Computed values

compound & symmetry & case & theory & remark & result & measured \\
\hline
hexagonal HfOsSi & P-62m & under uniaxial strain of -2.4% in the [11-20] direction & DFT-PBEsol & - & atomic volume 15.3 A^3/atom & - \\
ScTlMo2O8 & P-3m1 & +1.2% uniaxial strain along [0001] & DFT-PBEsol & - & calculated min. direct gap 3.591 eV & - \\
ZnPbSn2O6 & Cm & - & MACE-MPA-0+D3(BJ) (machine-learned potential) & - & heat of formation -1.63 eV per atom & - \\
orthorhombic PtPd3Ge2Si2 & Amm2 & - & MACE-MPA-0 (machine-learned potential) & - & lowest q = 0 optical phonon frequency ν_opt (minus sign if imaginary) 69.58 cm-1 & - \\
BaAl2PbO6 & R32 & - & DFT-PBE & - & ρ_calc 7.019 g/cm^3; mean nearest-neighbor separation 2.045 Å; lattice parameter along the a axis 5.463 Å; c-axis length 13.58 Å & - \\
monoclinic ZnHg5S6 & Pm & - & PBE+D3(BJ) & - & atomic volume 24.9 A^3/atom & - \\
hexagonal BiVS4 & P-6m2 & under uniaxial strain of +1.6% in the [11-20] direction & DFT (LDA) & - & net magnetization 0.10 μ_B/atom & - \\
monoclinic Na4RuIrO6 & C2 & - & vdW-DF-cx & - & atomic volume 11.4 A^3/atom & - \\
monoclinic Al6P2As3Sb & Cm & under uniaxial strain of +1.6% in the [001] direction & DFT (r2SCAN) & - & atomic volume 23.3 A^3/atom & - \\
orthorhombic RuCu & Cmmm & - & PET-OMat-S (machine-learned potential) & - & atomic volume 13.3 A^3/atom & - \\
rhombohedral ScBi2FeO6 & R3 & ε_biax = +1% in the (0001) plane & mBJ & - & highest spin magnetic moment among all atomic sites 4.117 Bohr magnetons & - \\
cubic NiCo2S4 & Fd-3m & - & DFT (r2SCAN) & - & density of states within about 0.4 eV of the Fermi energy 0.488 states/eV per atom & - \\
spinel Hf3N4 & - & - & DFT-PBE & - & calculated min. direct gap 1.075 eV & Hf3N4 (I-43d): band gap 1.8 eV (at an unstated temperature, by x-ray absorption and emission) \\
monoclinic Zr2TiGeO8 & Cm & -3.6% equibiaxial strain in (010), other strain components zero & DFT (LDA) & doubtful & reciprocal of the direction-averaged inverse hole effective mass 4.884 m0 & - \\
MnPdPt3Ni3 & P4mm & - & DFT-PBEsol & - & density of states within about 0.2 eV of the Fermi energy 1.316 states/eV per atom; spin polarization near the Fermi level -4.74 %; highest spin magnetic moment among all atomic sites 3.174 Bohr magnetons & - \\
trigonal ZrTa2C3 & P-3m1 & under uniaxial strain of +0.8% in the [0001] direction & PET-OMAD-S (machine-learned potential) & - & atomic volume 11.5 A^3/atom & - \\
ordered WS1.5Se0.5 & - & nanosheet, uniaxial strain of +4% parallel to the shortest primitive vector & hybrid DFT (HSE06) & doubtful & ionization potential (IP) 5.72 eV & - \\
CoNiGeSi & P21/m & -3% biaxial strain in the (001) plane & SevenNet-0 (machine-learned potential) & - & total energy per atom referenced to zero strain 10.95 meV per atom; average in-plane stress (tensile positive) -4.387 GPa & - \\
hexagonal ordered Ge0.75Si0.25 & P63mc & sheared by +4.5% between the [0001] and [1-100] axes & GFN1-xTB (tight binding) & without LO-TO splitting & highest optical phonon frequency at Γ 328 cm-1 & - \\
tetragonal LaCuOS & P4/nmm & - & DFT-PBE & - & lowest q = 0 optical phonon frequency ν_opt (minus sign if imaginary) 61.13 cm-1; direction-averaged optical dielectric constant 7.376; n_avg (long-wavelength limit, mean over directions) 2.716 & - \\
monoclinic TaNS & C2/m & - & SCAN & - & electron effective mass m* 1.25 m0 & - \\
tetragonal SrBaHf2O6 & P4/mmm & - & LAK & - & calculated electronic band gap 4.39 eV & - \\
δ-HAlO2 & Pmn21 & at p = 10 GPa & DFT-PBE & - & lattice parameter along the a axis 2.820 Å; lattice parameter b 4.165 Å; c-axis length 4.672 Å; ρ_calc 3.631 g/cm^3; mean nearest-neighbor separation 1.352 Å & HAlO2 (Pmn21): a = 2.832, b = 4.224, c = 4.713 Å (diffraction, on the paper's own axes); HAlO2 (δ, Pmn21) at ambient pressure: density 3.533 g/cm³ \\
rhombohedral CrHfCN & R3m & - & SevenNet-l3i5 (machine-learned potential) & not the ground state & polycrystalline shear modulus in the Voigt-Reuss-Hill approximation 60.21 GPa; E_VRH 166.4 GPa; C11 383.4 GPa; C12 277.1 GPa; C13 133.1 GPa; C33 319.7 GPa & - \\
RbAlPBr & Cc & +0.5% biaxial strain in the (100) plane & DFT-PBEsol & - & largest Rb–ligand distance in the first coordination shell 3.853 Å; relative change in the (100) interplanar spacing -0.470 % & - \\
trigonal SiC & P3m1 & sheared by +3.38% between the [0001] and [1-100] axes & DFT-PBEsol & - & lowest q = 0 optical phonon frequency ν_opt (minus sign if imaginary) 159.3 cm-1; direction-averaged optical dielectric constant 7.177; n_avg (long-wavelength limit, mean over directions) 2.679 & unstrained SiC (3C, F-43m): electronic permittivity 6.5; unstrained SiC (4H, P63mc): refractive index 2.6 (300 K, approximate, below the gap and above infrared absorption bands) \\
trigonal Cs2CuScCl6 & P-3m1 & - & DFT-PBEsol & without LO-TO splitting & highest optical phonon frequency at Γ 303 cm-1 & - \\
tetragonal BaMoS4 & I41/a & - & AM05 & - & reciprocal of the direction-averaged inverse hole effective mass 1.170 m0 & - \\
CoPt & Pm-3m & - & revTPSS & - & atomic volume 13.2 A^3/atom & CoPt (P4/mmm): volume 13.34 Å³/atom (diffraction) \\
tetragonal GaNbO4 & P-4m2 & - & DFT-PBEsol & - & lowest q = 0 optical phonon frequency ν_opt (minus sign if imaginary) 91.84 cm-1 & - \\
NiAg3In8 & C2 & - & DFT-PBEsol & - & d_min(In–first shell) 2.730 Å; largest In–ligand distance in the first coordination shell 3.766 Å & - \\
rhombohedral PtCrO2 & R-3m & - & DFT-PBEsol & not the ground state & net magnetization 0.74 μ_B/atom & - \\